{"compound": "In3AlP2As2", "space_group": "R3m, rhombohedral", "system": "+0.75% uniaxial deformation along [1-100]", "method": "PET-MAD-S 1.6 (machine-learned potential)", "atomic volume [Å³/atom]": 26}
{"compound": "alpha-cristobalite SiO2", "space_group": "P41212, tetragonal", "method": "PBEsol+D3(BJ)", "atomic volume [Å³/atom]": 12, "observed": "volume 14.27 Å³/atom (296 K, diffraction)"}
{"compound": "Pt-Ni-Cu-Al compound PtNiCu2Al4", "space_group": "Pmmm, orthorhombic", "system": "+1% (001) biaxial strain", "method": "DFT (PBE)", "atomic volume [Å³/atom]": 14}
{"compound": "CdZnHg2Te4", "space_group": "P-42m", "system": "+2% uniaxial strain along [001]", "method": "CHGNet 0.3.0 (machine-learned potential)", "atomic volume [Å³/atom]": 35}
{"compound": "Ga5PAs2Sb2", "space_group": "Imm2", "method": "SevenNet-l3i5 (machine-learned potential)", "atomic volume [Å³/atom]": 25}
{"compound": "Ni2Ge3 (nickel germanide)", "space_group": "P-3m1, trigonal", "method": "DFT (PBEsol)", "atomic volume [Å³/atom]": 14}
{"compound": "GaAl4P5 (gallium aluminum phosphide)", "space_group": "R3m, rhombohedral", "method": "GFN1-xTB (tight binding)", "atomic volume [Å³/atom]": 22}
{"compound": "CO2", "space_group": "P6222, hexagonal", "method": "DFT (PBEsol)", "atomic volume [Å³/atom]": 8, "observed": "CO2 (Pa-3): volume 14.82 Å³/atom (150 K, diffraction)"}